Simulation summary

LaPt (Cmcm)
functional: AM05
heat of formation: -1.1 eV/atom
lab value: formation enthalpy -1.03 eV/atom (298 K, high temperature calorimetry)

orthorhombic CsPbBr3 (Pnma)
functional: PBE0
heat of formation: -1.4 eV/atom

åkermanite (dicalcium magnesium disilicate)
functional: LAK
heat of formation: -3.2 eV/atom
lab value: formation enthalpy -3877.2 kJ/mol (akermanite, 298 K)

chalcopyrite LiGaTe2 (I-42d)
functional: RPBE
heat of formation: -0.6 eV/atom

siderite (iron carbonate) (R$\bar{3}$c, rhombohedral)
functional: vdW-DF-cx
heat of formation: -1.2 eV/atom
lab value: formation enthalpy -747.68 kJ/mol (siderite, 298 K)

matlockite-type lead fluorobromide
functional: r2SCAN meta-GGA
heat of formation: -1.9 eV/atom

CsYHgSe$_{3}$ (Cmcm, orthorhombic)
functional: r2SCAN+rVV10, corrected for spin-orbit coupling
heat of formation: -1.5 eV/atom

ThRh$_{3}$ (Pm$\bar{3}$m, cubic)
functional: PET-OMat (a learned potential that was trained on PBE), at its own relaxed structure and not DFT's
heat of formation: -0.7 eV/atom
lab value: formation enthalpy -241 kJ/mol (high-temperature direct synthesis calorimetry)